Simulation summary

## montebrasite (AlHLiO₅P)
RPBE results
E_form: -2.2 eV/atom

## cubic H₂Lu
revPBE+D3 results
E_form: -0.7 eV/atom
measured: formation enthalpy = -49.5 kcal/mol, or -0.716 eV/atom (from dissociation pressures)

## GaTe₂Tl (space group I4/mcm)
vdW-DF-cx results
volume: 30 Å^3/atom
measured: volume = 30.48 Å³/atom (diffraction)

## h-MnO₃Y (space group P6₃cm)
SCAN results
volume: 12 Å^3/atom
measured: volume = 12.41 Å³/atom (293 K, diffraction)

## H4B2O4 (space group P21/c)
HSE06 results
calculated bandgap: 6.4 eV

## titanite (CaO₅SiTi) (space group C2/c)
vdW-DF3-opt2 results
lattice constant a: 6.564 angstrom
lattice parameter b: 8.716 angstrom
c: 7.037 angstrom
angle between the a and c axes: 113.72 °

## InNaTe₂ (space group I4/mcm)
LAK results
volume: 34 Å^3/atom
measured: volume = 31.53 Å³/atom (diffraction)

## TiRh3 (space group Pm-3m)
vdW-DF2 results
E_form: -0.6 eV/atom

## pyrochlore O₇Ti₂Y₂
PBEsol results
calculated direct band gap: 2.86 eV

## Cs2KMnF6 (space group Fm-3m)
r²SCAN+U results
E_form: -3.0 eV/atom

## L21 GeRu₂Ti
OFR2 results
E_form: -0.7 eV/atom

## AuTeI (space group P21/c)
r²SCAN0 results
calculated direct band gap: 2.31 eV
measured: optical gap = 0.9 eV (approximate value, spectral reflectance)

## magnesite (MgCO3) (space group R-3c)
HSEsol results
ε_∞: 2.65

## B2 AlCo (space group Pm3̄m)
PBE+D3 results
E_form: -0.7 eV/atom
measured: formation enthalpy = -26.4 kcal/mol (CsCl type)

## Ba₃GeS₅ (space group Pnma), structure from r2SCAN with the rVV10 vdW correction
G0W0@PBE results
calculated bandgap: 3.6 eV
measured: band gap = 3.0 eV (orthorhombic, single crystal)

## AsIn
r²SCANh results
TO phonon frequency at Γ: 214 cm-1
measured: zone-centre TO phonon = 217 cm⁻¹ (bulk)